Calculations on intermetallic Pd5Hg (No. 12) with DFT-r2SCAN yield a unit-cell parameter a of 4.875 Å, a cell length b of 8.412 Å, a cell parameter along the c axis of 4.882 Å, a crystallographic density Dx of 12.90 g/cc, a mean NN distance of 2.790 Å and an average nearest-neighbor distance around Hg (CN = 12) of 2.816 Å. Calculations on B2CO (I-42d) (at 5 GPa) with DFT-r2SCAN yield a unit-cell parameter a of 3.686 Å, a cell parameter along the c axis of 7.431 Å, a crystallographic density Dx of 3.264 g/cc and a mean NN distance of 1.580 Å. With r2SCAN+rVV10, we obtain for TiHf3Se5Te3 (No. 156) (at p = 2 GPa) a unit-cell parameter a of 3.733 Å, a cell parameter along the c axis of 24.85 Å, a crystallographic density Dx of 7.536 g/cc, a mean NN distance of 2.695 Å, a min. Hf–1NN distance of 2.657 Å and a longest Hf–X distance (X = first-shell neighbor) of 2.835 Å. Calculations on CaCs2Cl2I2 (No. 139) with DFT-r2SCAN yield a unit-cell parameter a of 5.485 Å, a cell parameter along the c axis of 19.15 Å, a crystallographic density Dx of 3.634 g/cc, a mean NN distance of 3.138 Å and an average nearest-neighbor distance around Cl (CN = 2) of 2.743 Å. Calculations on coloradoite (HgTe) with DFT-r2SCAN yield a unit-cell parameter a of 6.574 Å, a crystallographic density Dx of 7.671 g/cc, a mean NN distance of 2.847 Å, a min. Hg–1NN distance of 2.847 Å and a longest Hg–X distance (X = first-shell neighbor) of 2.847 Å. In experiments on HgTe (F-43m), a = 6.429 Å (sphalerite, 298 K) and the density is 8.17 g/cm³. With DFT-r2SCAN, we obtain for CaSrNI (No. 164) a unit-cell parameter a of 3.912 Å, a cell parameter along the c axis of 15.05 Å, a crystallographic density Dx of 4.472 g/cc and a mean NN distance of 2.765 Å. With DFT-r2SCAN, we obtain for tetragonal SiS2 a unit-cell parameter a of 5.543 Å, a cell parameter along the c axis of 8.697 Å, a crystallographic density Dx of 2.292 g/cc, a mean NN distance of 2.136 Å, a min. Si–1NN distance of 2.136 Å and a longest Si–X distance (X = first-shell neighbor) of 2.136 Å. Experiment gives SiS2 (I-42d) a = 5.42, c = 8.718 Å (diffraction). Experiment gives SiS2 (orthorhombic, Ibam) a density of 2.04 g/cm³. Calculations on LiH3O2 (No. 12) with HSE06+D3 yield a unit-cell parameter a of 7.272 Å, a cell length b of 8.193 Å, a cell parameter along the c axis of 3.113 Å, a crystallographic density Dx of 1.597 g/cc, a mean NN distance of 1.147 Å and a β (conventional cell) of 109.8 °. Measurements on LiH3O2 (C2/m) find a = 7.37, b = 8.26, c = 3.19 Å (diffraction, on the paper's own axes) and a density of 1.51 g/cm³ (293 K).